Simulation summary

DFT-PBEsol run on Ti₅Te (space group Cmmm) finished: longest Ti bond length in the first coordination shell = 3.011 Å
WC run on NiAs-type AuSn finished: V/N = 23.0 Å³ per atom; vs measured: volume 22.35 Å³/atom (diffraction)
PET-MAD-S 1.6 (machine-learned potential) run on CaLaIrGa (space group Amm2) finished: lowest zone-centre optic mode frequency (negative when imaginary) = 83.60 1/cm
DFT (LDA) run on SiSn (space group P6₃mc), +2% biaxial strain in the (0001) plane finished: E_strain = 9.155 meV atom⁻¹, mean biaxial stress (tension positive) = 2.602 GPa
DFT-r2SCAN run on η-AuSn4 (space group Ccce), -0.8% biaxial strain in the (010) plane finished: density of states within about 0.2 eV of the Fermi energy = 0.400 states/eV per atom, E_strain = 0.983 meV atom⁻¹, mean biaxial stress (tension positive) = -0.825 GPa
mBEEF run on Na₃TeF (space group Pm3̄m), -2.4% biaxial strain in the (001) plane finished: V/N = 19.3 Å³ per atom
DFT-HSE06 run on Pd₂Al (space group C2/m) finished: density of states within about 0.2 eV of the Fermi energy = 0.264 states/eV per atom
OFR2 run on AuScO₂ (space group R3̄m) finished: V/N = 13.7 Å³ per atom
DFT-r2SCAN run on InGa2P3 (space group Cmc21), +2.4% biaxial strain in the (100) plane finished: lowest zone-centre optic mode frequency (negative when imaginary) = 57.46 1/cm
HISS run on R-Nb2O5 (space group C2/m) finished: theoretical direct gap Eg,dir = 5.325 eV; vs measured: Nb2O5 (orthorhombic, Pbam): band gap 3.5 eV
DFT-HSE06 run on TlInZnSiTe₄ (space group I222), +1.5% uniaxial strain along [100] finished: longest Zn bond length in the first coordination shell = 2.704 Å, avg. transverse strain εT = -0.367 %
HSE06+D3(BJ) run on SnPtS₂Se₂ (space group C2/m), -1.6% uniaxial strain along [001] finished: theoretical direct gap Eg,dir = 1.775 eV, E_strain = 2.441 meV atom⁻¹, uniaxial stress (tension positive) = -2.224 GPa
DFT-r2SCAN run on Be2Zn3S2Te3 (space group R3m) finished: directional harmonic mean hole mass ⟨1/mh*⟩⁻¹ = 0.323 m₀
DFT-r2SCAN run on Hg₃SSe₂ (space group Cc) finished: density = 7.736 g/cc, nearest-neighbor distance averaged over all atoms = 2.604 Å, unit cell dimension a = 7.465 Å, cell parameter along the b axis = 12.94 Å, c = 7.462 Å, angle β between the conventional lattice vectors a and c = 109.4 degrees
BEEF-vdW run on C40 moly disilicide finished: lowest zone-centre optic mode frequency (negative when imaginary) = 191.5 1/cm
vdW-DF-cx run on InGa₃P₄ (space group P3m1) finished: theoretical Eg = 0.79 eV